Formula & Symmetry & measured & Theory & Volume [Å³/atom] \\
\hline
Zr4Ga5 & #139 & - & r²SCAN & 18.9 \\
antiperovskite Sc3SnC & - & - & r²SCAN & 18.5 \\
ScCoP & #62 & - & r²SCAN & 13.7 \\
KRhAs & #129 & - & rev-vdW-DF2 & 27.4 \\
LaCu3 & #62 & - & r²SCAN & 17.5 \\
TiO & P-62m & TiO (Fm-3m): volume 9.11 Å³/atom (diffraction) & r²SCAN & 10.2 \\
La4Ge2I3 & #164 & - & rev-vdW-DF2 & 35.0 \\
BaLu2O4 & #62 & - & r²SCAN & 14.8 \\
Cd3ZnTe4 & P-43m & - & r2SCAN+rVV10 & 32.9 \\
La2In3Sn3 & P4mm & - & r²SCAN & 27.5 \\
FeCo & R-3m & FeCo (Pm-3m): volume 11.66 Å³/atom (diffraction) & r²SCAN & 11.6 \\
BiSbTe2S & #160 & - & rev-vdW-DF2 & 30.9 \\
NdPtGa3 & #119 & - & r²SCAN & 18.9 \\
SrZr(BO3)2 & R-3 & - & r²SCAN & 12.2 \\
AgNb2Te4 & #6 & - & r2SCAN+rVV10 & 25.9 \\
ordered Cd0.2Zn0.8O & #119 & - & r²SCAN & 12.6 \\
Sc3Bi2Te & #12 & - & r2SCAN+rVV10 & 26.2 \\
Zn3Al2S6 & R3 & - & HSE06 & 21.1 \\
CaGdPt4 & #216 & - & r²SCAN & 18.7 \\
ilmenite-type LiAsO3 & R-3 & volume 9.48 Å³/atom (diffraction) & HSE06+D3 & 9.1 \\
Ag2InGaTe4 & I-4 & - & HSE06 & 32.5 \\
MnRhAl2 & P4/mmm & - & r²SCAN & 13.4 \\
alpha-CdIn2Se4 & - & - & r2SCAN+rVV10 & 28.6 \\
CaCu3Fe2Sb2O12 & #201 & - & r2SCAN+U & 10.6 \\